{"compound": "V2Sn", "space_group": "I4/mmm", "method": "r²SCAN+rVV10", "density of electronic states g(E) within roughly 0.2 eV on either side of the Fermi level [states/eV per atom]": 0.633, "⟨vF⟩ [10⁵ m/s]": 3.400}
{"compound": "Sc4Ir3", "space_group": "R-3m", "system": "(0001) surface plane, 7.3 Å film", "method": "r²SCAN+SOC", "density of electronic states g(E) within roughly 0.2 eV on either side of the Fermi level [states/eV per atom]": 0.627}
{"compound": "ScPdCu", "space_group": "Cmcm", "system": "(100) surface plane, 4.2 Å film", "method": "HSE06 hybrid DFT", "density of electronic states g(E) within roughly 0.2 eV on either side of the Fermi level [states/eV per atom]": 0.514}
{"compound": "Nb6MoRu", "space_group": "I4/mmm", "system": "(100) surface, 11.3 Å film", "method": "r2SCAN meta-GGA", "density of electronic states g(E) within roughly 0.2 eV on either side of the Fermi level [states/eV per atom]": 0.859}
{"compound": "ScPdAuAg", "space_group": "I-4m2", "system": "(100) surface plane, 4.0 Å film", "method": "r2SCAN meta-GGA", "remark": "doubtful", "density of electronic states g(E) within roughly 0.2 eV on either side of the Fermi level [states/eV per atom]": 0.441}
{"compound": "Mg3La3Ir2Au", "space_group": "P-62m", "system": "(10-10) surface plane, 13.1 Å film", "method": "vdW-DF-cx", "density of electronic states g(E) within roughly 0.2 eV on either side of the Fermi level [states/eV per atom]": 0.611}
{"compound": "Pd5CuGa6", "space_group": "Cmmm", "system": "(010) surface plane, 13.0 Å film", "method": "r2SCAN meta-GGA", "density of electronic states g(E) within roughly 0.2 eV on either side of the Fermi level [states/eV per atom]": 0.318}
{"compound": "RuRh2Co2Al5", "space_group": "Cm", "system": "(010) surface, 8.2 Å film", "method": "DFT (PBEsol)", "density of electronic states g(E) within roughly 0.2 eV on either side of the Fermi level [states/eV per atom]": 0.658}
{"compound": "CrMnIrSi", "space_group": "F-43m", "method": "PBEsol+SOC", "remark": "doubtful", "density of electronic states g(E) within roughly 0.2 eV on either side of the Fermi level [states/eV per atom]": 0.294, "maximum local spin moment [μB]": 2.795, "maximum on-site orbital magnetic moment (absolute value) [μB]": 0.050}
{"compound": "NbCo5", "space_group": "Cmmm", "method": "DFT (PBEsol)", "density of electronic states g(E) within roughly 0.2 eV on either side of the Fermi level [states/eV per atom]": 1.098, "spin polarization near the Fermi level [%]": -39.60, "Voigt–Reuss–Hill shear modulus [GPa]": 111.2, "Young's modulus E in the Hill approximation [GPa]": 288.4, "maximum local spin moment [μB]": 1.240, "Poisson's ratio from the Hill-averaged bulk and shear moduli": 0.297}
{"compound": "VPtB", "space_group": "Cmcm", "system": "(001) surface plane, 5.8 Å film", "method": "r2SCAN meta-GGA", "density of electronic states g(E) within roughly 0.2 eV on either side of the Fermi level [states/eV per atom]": 0.721}
{"compound": "CoNi2Cu", "space_group": "I4/mmm", "system": "(100) surface, 3.5 Å film", "method": "mTASK", "density of electronic states g(E) within roughly 0.2 eV on either side of the Fermi level [states/eV per atom]": 0.767, "spin polarization near the Fermi level [%]": -65.22, "maximum local spin moment [μB]": 2.175}
{"compound": "manganese monogermanide (MnGe)", "space_group": "P6/mmm", "expt.": "MnGe (B20 cubic, P213): ordered moment = 1.83 μB (for Mn, 10 K, neutron powder diffraction)", "method": "r²SCAN+rVV10", "density of electronic states g(E) within roughly 0.2 eV on either side of the Fermi level [states/eV per atom]": 0.312, "spin polarization near the Fermi level [%]": -27.36, "maximum local spin moment [μB]": 2.473}
{"compound": "Hf5MnRh4", "space_group": "P4/mmm", "method": "HSE06 hybrid DFT", "remark": "doubtful", "density of electronic states g(E) within roughly 0.2 eV on either side of the Fermi level [states/eV per atom]": 0.669}
{"compound": "Mn5Si", "space_group": "P-62m", "system": "(10-10) surface plane, 3.7 Å film", "method": "r2SCAN meta-GGA", "remark": "doubtful: the cell isn't fully relaxed", "density of electronic states g(E) within roughly 0.2 eV on either side of the Fermi level [states/eV per atom]": 0.981, "spin polarization near the Fermi level [%]": -61.02, "maximum local spin moment [μB]": 4.092}
{"compound": "LaPt2Ga", "space_group": "P6_3/mmc", "system": "(11-20) surface plane, 10.9 Å film", "method": "DFT-LDA", "density of electronic states g(E) within roughly 0.2 eV on either side of the Fermi level [states/eV per atom]": 0.483}